Simulation summary

[HSE06] Zr5In2Sn [I4/mcm], germanium atom occupying an indium lattice site, 1 of 8 replaced: density of states within about 0.4 eV of the Fermi energy = 0.755 states/eV per atom
[LDA] Mg2Sn5(101) slab [P4/mbm], t_film = 7.7 Å (remark: doubtful: it includes the strain energy of another functional's geometry): E_surf = 0.7 J m-2
[SCAN+rVV10] InAlPSb [Pmc21], silicon atom occupying an antimony lattice site, 1 of 8 replaced (remark: doubtful: it includes the strain energy of another functional's geometry): substitutional energy = 0.7 eV
[r2SCAN+SOC] α-silver aluminate, zinc atom occupying a silver lattice site, 1 of 7 replaced: calculated widest DOS gap near the Fermi level E_F = 1.237 eV, calculated highest occupied to lowest unoccupied eigenvalue gap = 0.000 eV; vs measured: undoped AgAlO2 (R-3m): optical gap = 3.6 eV (powder, diffuse reflectance)
[PBEsol] CdCoOS(101) slab [P4/nmm], t_film = 10.2 Å: electron work function = 4.9 eV
[r2SCAN] thortveitite (Sc2Si2O7) [C2/m], Pd substituting for Sc, 1 in 8: calculated widest DOS gap near the Fermi level E_F = 2.485 eV, calculated highest occupied to lowest unoccupied eigenvalue gap = 1.010 eV
[r2SCAN+SOC] WRh2(001) slab [I41/amd], t_film = 22.9 Å: density of states within about 0.2 eV of the Fermi energy = 0.719 states/eV per atom
[HISS] CaLa4Te5(001) slab [I4/mmm], t_film = 16.0 Å: density of states within about 0.2 eV of the Fermi energy = 0.358 states/eV per atom
[LDA] Sr2ScIr4Ge3 [P-4m2], neutral Ir interstitial, 30-atom cell, from the pure elements (remark: doubtful: it includes the strain energy of another functional's geometry): formation energy E_f = 1.3 eV
[r2SCAN] FeNi5(110) slab [P4/mmm], t_film = 6.9 Å: electron work function = 4.8 eV
[r2SCAN+rVV10] Sc3PdNi2 [P4/mmm], cobalt atom occupying a nickel lattice site, 1 of 8 replaced: density of states within about 0.4 eV of the Fermi energy = 0.640 states/eV per atom
[r2SCAN] Fe5Sn [P-3m1], (10-10) surface, 10.6 Å film: net magnetization = 2.3 μ_B/atom
[HSE06] WRuGe2(110) slab [Fm-3m], t_film = 8.6 Å: electron work function = 4.5 eV
[r2SCAN] Sc4Pd2AuGa(10-10) slab [R-3m], t_film = 5.4 Å: electron work function = 3.4 eV
[r2SCAN] Zn6Se5Te [Cm], phosphorus atom occupying a selenium lattice site (site 3 of 5), 1 of 15 replaced: unit-cell parameter a = 15.07 Å, b = 4.001 Å, c lattice constant = 9.711 Å, mean dopant-site bond length (CN = 4) = 2.300 Å, relative change in volume per atom = -0.892 %
[r2SCAN] Ga5AlN2As4 [Cm]: mean N–neighbor distance (4 nearest neighbors) = 2.066 Å
[PET-OMat-S (machine-learned potential)] TaIr2 [I41/amd]: K_0 = 290 GPa
[optB88-vdW] TiSnS2Se2 [Imm2], Sb substituting for Ti, 1 in 6 (remark: doubtful: it includes the strain energy of another functional's geometry): substitutional energy = 3.4 eV
[r2SCAN] alpha-PbO2-type germanium dioxide, selenium atom occupying an oxygen lattice site, 1 of 16 replaced: unit-cell parameter a = 4.445 Å, b = 5.500 Å, c lattice constant = 4.863 Å, mean dopant-site bond length (CN = 3) = 2.243 Å, relative change in volume per atom = 8.535 %
[HSE06] ordered Mg0.5Cd0.5S [Pna21]: V/N = 24 Å³/atom
[TASK] LuIrAl(10-10) slab [P-62m], t_film = 6.0 Å: electron work function = 3.0 eV
[r2SCAN+D3(BJ)] CsLiCu2Br4 [I222]: calculated E_g = 2.6 eV
[rVV10] CoPtSe4 [P2/m]: calculated E_g = 0.0 eV
[PBEsol] W2As3 [C2/m]: density of states within about 0.4 eV of the Fermi energy = 0.394 states/eV per atom
[LAK] Pd6NiSn [P4/mmm] (remark: doubtful: it includes the strain energy of another functional's geometry): ΔH_f = -0.1 eV per atom
[r2SCAN] Mg2Rh5NiB2 [P4/mbm], neutral magnesium vacancy, 40-atom supercell: density of states within about 0.4 eV of the Fermi energy = 0.546 states/eV per atom, spin polarisation near the Fermi level = -23.49 %
[LDA] PtNi2B(001) slab [Cmcm], t_film = 10.5 Å: density of states within about 0.2 eV of the Fermi energy = 0.627 states/eV per atom
[r2SCAN] Y4Zn3Sn [R-3m], Zr substituting for Y (next to 1 Sn, 6 Y and 7 Zn), 1 in 16: substitutional energy = 0.6 eV
[HSE06] SrIn2I4(100) slab [C2/m], t_film = 6.1 Å: calculated direct gap E_g,dir = 3.346 eV
[PBEsol] Zr8Si [I4/mmm]: ΔH_f = -0.2 eV per atom
[MACE-MPA-0 (machine-learned potential)] BaSrSnTiO6 [F-43m]: ΔH_f = -2.8 eV per atom
[PBEsol] MgHfRh4Zn2 [P4/mmm], neutral magnesium vacancy, 32-atom supercell: mean outward relaxation of the nearest neighbours around the defect = -0.089 Å, greatest distance moved by any host atom = 0.089 Å